DFT (r2SCAN) gives In$_2$Al$_2$PAs$_3$ (R3m, rhombohedral) (on the lattice of In2Al2PSb3) (remark: doubtful: the gap is so narrow that the bands may be crossed or inverted) a computed band gap of 0.0 eV.
DD-r²SCANH predicts that AlSbO$_4$ (Cmcm, orthorhombic) has a computed band gap of 4.6 eV.
HSE03+SOC predicts that Sn$_2$NbTe$_6$ (C2/m, monoclinic) has a computed band gap of 0.0 eV.
DFT (r2SCAN) gives MgAuAgIn (F-43m, cubic) a computed band gap of 0.0 eV.
GW (G0W0@PBEsol) predicts that NaLiBr2 (P4/mmm) has a computed band gap of 6.8 eV.
hybrid DFT (HSE06) predicts that RbMg$_4$As$_3$ (P4/mmm, tetragonal) (on the lattice of RbMg4Sb3) has a computed band gap of 1.4 eV.
DD-r²SCANH gives alpha-cristobalite SiO$_2$ (+2% biaxial strain in the (110) plane, other dimensions held) a computed band gap of 10.5 eV. In the lab, unstrained SiO2 (phase not stated) shows a band gap of 9.0 eV (indirect).
DD-r²SCANH gives LiAgB$_2$O$_4$ (I-4, tetragonal) a computed band gap of 6.0 eV.
LC-ωPBE predicts that Na2ThAs2 (P-3m1) (+2.4% biaxial strain in the (11-20) plane, other dimensions held) has a computed band gap of 5.9 eV.
LAK predicts that Si$_2$Ge$_3$C (Imm2, orthorhombic) (remark: doubtful: the gap is so narrow that the bands may be crossed or inverted) has a computed band gap of 0.1 eV.
PBE0 gives TiSnO4 (I-4m2) a computed band gap of 4.8 eV.
vdW-DF3-opt2 predicts that ordered Pt$_5$Sn$_{0.5}$Ge$_{0.5}$ (P-1, triclinic) has a computed band gap of 0.0 eV.
r²SCANh predicts that KBr$_2$Cl (R-3m, rhombohedral) has a computed band gap of 3.1 eV.
r²SCANh predicts that ScVO$_4$ (P2/c, monoclinic) (-0.8% uniaxial strain along [010]) has a computed band gap of 3.1 eV. When unstrained ScVO4 (I41/amd) is measured, the optical gap is 3.49 eV (77 K, lowest band of the luminescence excitation spectrum).
optB88-vdW predicts that titanite-type CaGe$_2$O$_5$ (C2/c, monoclinic) has a computed band gap of 2.6 eV.
SCAN0 gives CsNaZrF6 (P312) a computed band gap of 10.2 eV.
PBEsol+DMFT gives CuNi$_2$InSb (P3m1, trigonal) a computed band gap of 0.0 eV.
PBEsol+SOC predicts that TiAgSn (F-43m) (on the lattice of ScAgSn) has a computed band gap of 0.0 eV.
DFT (LDA) predicts that ordered SnS$_{0.5}$Se$_{1.5}$ (P-3m1, trigonal) (on the lattice of Pt2SSe3) (remark: doubtful: it relaxed to a cell whose proportions differ from the given one's by over 8%) has a computed band gap of 0.0 eV.
GW (G0W0@r²SCAN) predicts that MgCd3Se3Te (P3m1) (on the lattice of MgZn3Se3Te) has a computed band gap of 1.6 eV.
hybrid DFT (HSE06) predicts that Li$_2$ReBr$_2$Cl$_4$ (P-1, triclinic) (remark: not the ground state) has a computed band gap of 2.6 eV.
HISS predicts that Ba$_2$NiPt$_2$ (P-3m1, trigonal) has a computed band gap of 0.0 eV.
optPBE-vdW predicts that Hf$_2$Zr$_2$SeS$_4$Te$_3$ (Pm, monoclinic) has a computed band gap of 0.0 eV.
PBEsol+D3(BJ) predicts that ordered Mg$_{0.25}$Cd$_{0.75}$Ge$_2$ (R-3m, rhombohedral) has a computed band gap of 0.0 eV.
MVS gives ScWN$_3$ (R3c, rhombohedral) a computed band gap of 2.0 eV.
hybrid DFT (HSE06) predicts that CsKLi$_2$ZrTe$_4$ (P2, monoclinic) has a computed band gap of 2.5 eV.
BLYP predicts that Ti$_6$Ga$_2$C (Fm-3m, cubic) has a computed band gap of 0.0 eV.
hybrid DFT (HSE06) gives TlBiS$_2$ (R-3m, rhombohedral) (at 2 GPa) a computed band gap of 0.7 eV. Experimentally, TlBiS2 (R-3m) at ambient pressure has a band gap of 0.4 eV.
DD-RSH-CAM gives MgGa2Se3Te (P1) a computed band gap of 2.9 eV.
vdW-DF-cx gives Ba$_4$Zr$_3$PbO$_{12}$ (Im-3m, cubic) (+0.8% uniaxial strain along [111]) a computed band gap of 2.2 eV.
hybrid DFT (HSE06) gives W$_3$Mo$_3$Al$_2$C$_4$ (P3m1, trigonal) a computed band gap of 0.0 eV.
DFT-PBEsol predicts that La$_3$BiO$_3$ (C2/m, monoclinic) has a computed band gap of 0.5 eV.